Benchmark for cubic Sc2O3 (Ia-3)

Cohesive energy: measured: 7.03 eV per atom (with the zero-point motion left in, extrapolated to 0 K, from enthalpies of formation and atomisation); 7.07 eV per atom (heats of formation) | calculated: r²SCAN+rVV10 7.31 eV/atom; r2SCAN meta-GGA 7.17 eV/atom
Highest zone-center phonon (calculated without LO-TO splitting): measured: 669 cm⁻¹ (powder, Raman) | calculated: PET-MAD-S 1.6 (machine-learned potential) 647.5 cm⁻¹; DFT (PBEsol) 654.7 cm⁻¹; r2SCAN meta-GGA 667 cm⁻¹; r²SCAN0 691 cm⁻¹
Density: measured: 3.89 g/cm³ (D5_3); 3.86 g/cm³ (calculated theoretical (pore-free) density); 3.864 g/cm³ (cubic, 298 K); 3.85 g/cm³ (cubic) | calculated: r2SCAN meta-GGA 3.85 g/cm³; DFT (PBE) 3.783 g/cm³; DFT (PBEsol) 3.907 g/cm³; PBE0 3.86 g/cm³; r²SCAN+rVV10 3.88 g/cm³; r²SCAN0 3.89 g/cm³; r²SCANh 3.87 g/cm³; r²SCAN+U 3.85 g/cm³; HSE06 hybrid DFT 3.86 g/cm³